First-principles data

Task: estimate the rev-vdW-DF2 result for Ti<sub>2</sub>AlC MAX phase (remark: the same as without the splitting, since it is a metal in rev-vdW-DF2).
Answer: highest phonon at Γ with LO-TO splitting 649 cm⁻¹

Task: estimate the PBE0 result for CsCl-type TmCd (Pm-3m).
Answer: elastic constant C33 88.4 GPa, elastic constant C44 56.0 GPa and elastic constant C66 56.0 GPa

Q: What does DFT-r2SCAN give for SrCrO4 (P21/c)?
A: The cohesive energy is 5.33 eV per atom.

Q: What does vdW-DF3-opt2 give for FeGe(OH)<sub>6</sub> (P1, triclinic)?
A: The spin moment of Fe is 3.41 μB.

Q: What does DFT-PBEsol give for Re<sub>2</sub>P (Pnma, orthorhombic)?
A: The volume is 13.5 Å³/atom.
As measured, it has a volume of 13.62 Å³/atom (diffraction).

Q: What does DFT-HSE06 give for CoNb<sub>2</sub>O<sub>6</sub> (Pbcn, orthorhombic) (on the r2SCAN+rVV10 structure) (remark: on the structure from r²SCAN+rVV10)?
A: The electronic permittivity is 5.06.

Task: estimate the RPBE result for Ba<sub>4</sub>Ge<sub>3</sub>S<sub>9</sub>Cl<sub>2</sub> (P6<sub>3</sub>, hexagonal).
Answer: volume 31.4 Å³/atom
In experiments on it, the volume is 27.96 Å³/atom (293 K, diffraction).

Task: estimate the vdW-DF3-opt2 result for InSb<sub>2</sub>Se<sub>4</sub>Br (C2/m, monoclinic).
Answer: volume 27.5 Å³/atom
In experiments on it, the volume is 27.35 Å³/atom (293 K, diffraction).

Q: What does DFT-PBEsol give for Cu<sub>3</sub>SbSe<sub>3</sub> (Pnma, orthorhombic)?
A: The volume is 20.0 Å³/atom.
When Cu3SbSe3 (Pnma) is measured, the volume is 20.70 Å³/atom (diffraction).

Task: estimate the r2SCAN0 result for B11 ZrAg (P4/nmm).
Answer: formation energy -0.12 eV/atom

Q: What does vdW-DF3-opt2 give for L12-ordered CoPt<sub>3</sub>?
A: The net magnetic moment is 0.71 μB/atom.
When CoPt3 (Pm-3m) is measured, the saturation moment per atom is 0.61 μB.

Q: What does revPBE give for δ′-LiAl<sub>3</sub> (Pm-3m, cubic)?
A: The isotropic shear modulus is 42.0 GPa, the isotropic Young's modulus is 103 GPa, the isotropic Poisson's ratio is 0.225, the elastic constant C11 is 127 GPa, the elastic constant C12 is 29.7 GPa and the elastic constant C13 is 29.7 GPa.

Task: estimate the DFT-r2SCAN result for D88 Ti<sub>5</sub>Si<sub>3</sub>.
Answer: bulk modulus 148 GPa
As measured, it has a bulk modulus of 140 GPa (single crystal, Hill average of elastic constants measured by resonance).

Q: What does G₀W₀@r2SCAN give for Ga<sub>4</sub>SnSe<sub>7</sub> (Pc, monoclinic) (on the r2SCAN+rVV10 structure)?
A: The calculated band gap is 3.02 eV.
Experimentally, it has a band gap of 2.55 eV.

Task: estimate the r2SCAN+rVV10 result for BaV<sub>6</sub>O<sub>11</sub> (P6<sub>3</sub>/mmc, hexagonal).
Answer: net magnetic moment 0.56 μB/atom

Q: What does PBE0 give for ilmenite-type CoTiO<sub>3</sub> (remark: the highest of several in any direction)?
A: The LO phonon at Γ is 779 cm⁻¹.

Q: What does DFT-HSE06 give for Nd<sub>2</sub>Zr<sub>2</sub>O<sub>7</sub> (Fd-3m, cubic)?
A: The volume is 13.9 Å³/atom.
Measurements on it find a volume of 13.86 Å³/atom (diffraction).

Task: estimate the HSEsol result for RbAuCl<sub>4</sub> (C2/c, monoclinic).
Answer: volume 29.4 Å³/atom
Measurements on it find a volume of 29.33 Å³/atom (diffraction).

Q: What does HSEsol give for GdSi (Pnma, orthorhombic)?
A: The lattice constant a is 7.918 Å, the lattice constant b is 3.842 Å and the lattice constant c is 5.719 Å.
When it is measured, a = 7.973, b = 3.858, c = 5.753 Å (diffraction, on the paper's own axes).

Task: estimate the SCAN result for uvarovite garnet Ca<sub>3</sub>Cr<sub>2</sub>Si<sub>3</sub>O<sub>12</sub>.
Answer: calculated band gap 3.73 eV

Q: What does HSE06+D3 give for C15 HfV<sub>2</sub> (Fd-3m, cubic)?
A: The bulk modulus is 138 GPa.
In the lab, it shows a bulk modulus of 117 GPa (sound velocity).

Task: estimate the DFT-HSE06 result for Rb<sub>3</sub>Sb<sub>2</sub>Br<sub>9</sub> (P-3m1, trigonal).
Answer: calculated band gap 2.49 eV
As measured, it has an optical gap of 2.48 eV.

Q: What does revPBE+D3 give for M-type hexaferrite BaFe<sub>12</sub>O<sub>19</sub> (remark: D3 may have made this false)?
A: The net magnetic moment is 0.62 μB/atom.
In the lab, BaFe12O19 (P63/mmc) shows a saturation moment per atom of 0.622 μB (M-type hexagonal ferrite, per formula unit, at 0 K).

Task: estimate the HSEsol result for NaCl-type SrSe.
Answer: elastic constant C33 109 GPa, elastic constant C44 22.9 GPa and elastic constant C66 22.9 GPa

Q: What does RPBE give for CsTmCdTe3 (Cmcm)?
A: The lattice constant a is 4.594 Å, the lattice constant b is 18.003 Å and the lattice constant c is 12.028 Å.
In the lab, it shows a = 4.457, b = 16.824, c = 11.696 Å (293 K, diffraction, on the paper's own axes).

Task: estimate the r2SCAN+D3 result for orthorhombic TmFeO<sub>3</sub> (remark: 4f levels left out).
Answer: calculated least direct gap 1.62 eV

Q: What does r2SCAN+rVV10 with independent particles and G0W0's gap give for B2 CsI (on the r2SCAN+rVV10 structure)?
A: The electronic permittivity is 3.06.
Experimentally, it has an electronic permittivity of 3.09 (298 K).

Task: estimate the revPBE result for jacobsite (MnFe<sub>2</sub>O<sub>4</sub>).
Answer: elastic constant C33 187 GPa, elastic constant C44 67.4 GPa and elastic constant C66 67.4 GPa

Q: What does DFT-r2SCAN give for CuHg(SeO<sub>3</sub>)<sub>2</sub> (P2<sub>1</sub>/c, monoclinic)?
A: The lattice constant a is 7.562 Å, the lattice constant b is 10.492 Å, the lattice constant c is 7.495 Å and the cell angle β is 94.67 degrees.

Q: What does r2SCANh give for NaCl-type InTe?
A: The volume is 30.1 Å³/atom.
Experiment gives it a volume of 29.22 Å³/atom (diffraction).

Task: estimate the HSEsol result for Sc<sub>3</sub>CrO<sub>6</sub> (R-3, rhombohedral) (remark: the highest polar mode's).
Answer: TO phonon at Γ 655 cm⁻¹

Task: estimate the rev-vdW-DF2 result for CsOH (Cmc21).
Answer: lattice constant a 4.334 Å, lattice constant b 11.361 Å and lattice constant c 4.441 Å